Computed values

## AsGaIn₃N₃ [P3m1], (112̄0) surface plane, 7.1 Å thick film
DFT (PBEsol) results
mean nearest-neighbour (NN) spacing: 2.106 Å
z_max − z_min of the slab's atomic positions: 6.935 Å
minimum interatomic distance: 1.890 Å

## GeO₈Zr₃ [I4̄2m]
MACE-MPA-0+D3(BJ) (machine-learned potential) results
average volume per atom: 11.2 Å³/atom
measured: volume = 10.91 Å³/atom (diffraction)

## tetragonal silicon disulfide, (110) surface plane, 9.7 Å thick film
HSEsol results
calculated direct band gap: 3.443 eV

## Janus PtSSe [P3m1], sheet, 2 layers
PBE+D3(BJ) results
cleavage energy Ecl: 0.71 J/m2